DFT results

Within WC, a (010)-oriented surface of In2GaPAs2 (Cm) (6.2-Å-thick slab) (remark: doubtful: it includes the strain energy of another functional's geometry) is found to have a surface energy σ of 0.7 J/m^2.
Within MACE-MPA-0 (machine-learned potential), ordered MgSn0.5Si0.5N2 (Pm) is found to have a ΔH_mix relative to MgSiN2 (P3m1) and MgSnN2 (P3m1) of -26.75 meV/atom.
Within PBE+D3(BJ), a neutral O monovacancy (site 6 of 6) in ordered Al1.5Ga0.5O3 (Cm) (30-site supercell, all Δμ = 0 relative to the elemental phases) (remark: doubtful: it includes the strain energy of another functional's geometry) is found to have a formation energy E_f of 6.6 eV.
Al at the Si position (next to 4 Ge, 2 Si, 4 Ti and 2 W) in WTi3Si3Ge (Pm) (Al doping level: 8.33%) was studied in r2SCAN meta-GGA, where its electronic density of states near the Fermi level (within about 0.4 eV) equals 0.525 states/eV per atom.
ordered Ta0.5Nb0.5N (Pmm2) (-1% biaxial strain in the (010) plane ({11-20} of the parent hexagonal lattice)) was studied in LAK, where its electronic density of states near the Fermi level (within about 0.4 eV) equals 0.050 states/eV per atom.
Within r2SCAN+rVV10, a (101)-oriented surface of BaCo2As2 (I4/mmm) (3.7-Å-thick slab) is found to have an electronic density of states near the Fermi level (within about 0.2 eV) of 0.601 states/eV per atom and a degree of spin polarisation around EF of -19.11 %.
Within r2SCAN meta-GGA, the (100) surface of WMoSi4 (C2/m) (12.2 Å film) is found to have an electronic density of states near the Fermi level (within about 0.2 eV) of 0.415 states/eV per atom.
A (001)-oriented surface of WC (Cmcm) (5.9-Å-thick slab) was studied in DFT (PBEsol), where its electronic density of states near the Fermi level (within about 0.2 eV) equals 0.495 states/eV per atom.
Within MEAM (force field), Fe3Co10Ni (P3m1) is found to have a GH of 81.33 GPa, a Hill-averaged Young's modulus of 215.3 GPa, an elastic stiffness coefficient c11 of 309.9 GPa, an elastic stiffness coefficient c12 of 150.0 GPa, an elastic stiffness coefficient c13 of 136.6 GPa and an elastic stiffness coefficient c33 of 364.2 GPa.
The (100) surface of α-MgH2 (P42/mnm) (11.2 Å film) was studied in DFT (PBEsol), where its E_vac − E_VBM equals 6.0 eV.
Measurements on GeO2 (P42/mnm) find a volume of 9.22 Å³/atom (diffraction). α-cristobalite GeO2 was studied in DFT (PBE), where its atomic volume equals 16 Å^3/atom.
Ru2GaP (P2_1) was studied in DFT (PBEsol), where its GH equals 85.68 GPa, its Hill-averaged Young's modulus equals 224.7 GPa, its VRH Poisson's ratio equals 0.311, its speed of sound (longitudinal, polycrystalline) equals 5.784 km s⁻¹, its isotropic aggregate VS equals 3.028 km s⁻¹ and its θD^el equals 424.0 K.
Within PET-MAD-S 1.6+D3(BJ) (machine-learned potential), SnSSe (Cm) is found to have an atomic volume of 25 Å^3/atom.
Within r2SCAN meta-GGA, a neutral Si antisite on the Co site in LaCoSi (P4/nmm) (24-site supercell, all Δμ = 0 relative to the elemental phases) (remark: doubtful: it includes the strain energy of another functional's geometry) is found to have a formation energy E_f of 0.9 eV.
A (110)-oriented surface of CrFeCoZn (F-43m) (4.1-Å-thick slab) was studied in DFT (PBEsol), where its degree of spin polarisation around EF equals 15.95 % and its highest spin moment of any atom equals 2.600 μB.
ordered Cu2MnSi0.5Ge0.5S4 (Pm) was studied in DFT (PBE), where its atomic volume equals 19 Å^3/atom.
A neutral Hf antisite on the Ge site in Hf2Ge (I4/mcm) (biaxially strained by -2% in the (001) plane, cell of 24 atoms) was studied in DFT (PBE), where its electronic density of states near the Fermi level (within about 0.4 eV) equals 0.600 states/eV per atom.
Within DFT (PBEsol), LaGdH6 (R-3m) is found to have an electronic density of states near the Fermi level (within about 0.4 eV) of 0.134 states/eV per atom, a degree of spin polarisation around EF of -81.31 % and a highest spin moment of any atom of 6.884 μB.
A (001)-oriented surface of Fe2NiO3 (I4/mmm) (6.5-Å-thick slab) was studied in DFT (PBE), where its surface energy σ equals 0.3 J/m^2.
F at the O position (next to 2 Ta) in YTaO4 (P2_1) (F doping level: 6.25%) was studied in DFT (PBEsol), where its unit cell dimension a equals 5.179 Å, its cell parameter along the b axis equals 5.208 Å, its lattice parameter c equals 5.332 Å, its average distance from the dopant site to its 2 nearest neighbors equals 2.153 Å and its relative variation of the volume per atom equals 1.179 %.
Within r2SCAN meta-GGA, Bi at the Ge position in ordered Si1.5Ge0.5C (P2_1) (1 of 4 replaced) is found to have an electronic density of states near the Fermi level (within about 0.4 eV) of 0.121 states/eV per atom.
Within DFT-LDA, a (100)-cut slab of NbAl3 (roughly 8 angstroms thick) is found to have an electronic density of states near the Fermi level (within about 0.2 eV) of 0.615 states/eV per atom.
Within MACE-MPA-0 (machine-learned potential), N at the S position in Ag2S (Cmcm) (1 of 8 replaced) is found to have a substitution energy of 2.8 eV.
A (010)-oriented surface of HfZr2N3 (C2/m) (14.4-Å-thick slab) was studied in r2SCAN meta-GGA, where its E_vac − EF equals 3.1 eV.
TiHf2NbO8 (Pmmm) was studied in revPBE (remark: doubtful), where its electronic density of states near the Fermi level (within about 0.4 eV) equals 0.274 states/eV per atom and its degree of spin polarisation around EF equals 38.48 %.
A (010)-oriented surface of ordered In0.4Ga0.4Al0.2P (Imm2) (4.0-Å-thick slab) was studied in HSE06 hybrid DFT, where its calculated direct gap Eg,dir equals 2.492 eV.
A (010)-oriented surface of ordered Al0.25Ga0.75N (Cm) (4.8-Å-thick slab) was studied in DFT (PBE), where its avg. NN distance rNN equals 1.870 Å, its extent of the slab's atomic coordinates along the surface normal equals 3.311 Å and its shortest interatomic contact equals 1.806 Å.
Experiment gives Mn (cubic) a density of 7.47 g/cm³ (293 K). Within DFT (PBEsol), Mn (Im-3m) (remark: doubtful) is found to have a unit cell dimension a of 2.748 Å, a D_calc of 8.789 g/cc, an avg. NN distance rNN of 2.380 Å and a mean interatomic distance between manganese and its 8 nearest neighbouring atoms of 2.380 Å.
A neutral interstitial H atom in VF2 (P4_2/mnm) (24-atom host supercell, F-rich regime) was studied in DFT (PBE), where its formation energy E_f equals 1.1 eV.
A neutral Mg monovacancy (site 2 of 6) in MgAg (P3m1) (48-atom host supercell, Mg-rich regime) was studied in DFT (PBEsol) (remark: doubtful), where its formation energy E_f equals 0.9 eV.
Within SevenNet-l3i5 (machine-learned potential), a (100)-oriented surface of ordered Mg0.5Zn0.5O (Pmn2_1) (8.2-Å-thick slab) is found to have a surface energy σ of 1.1 J/m^2.
InGa3Sb4 (P-43m) was studied in DFT (PBE), where its speed of sound (longitudinal, polycrystalline) equals 3.739 km s⁻¹, its isotropic aggregate VS equals 2.130 km s⁻¹ and its θD^el equals 222.9 K.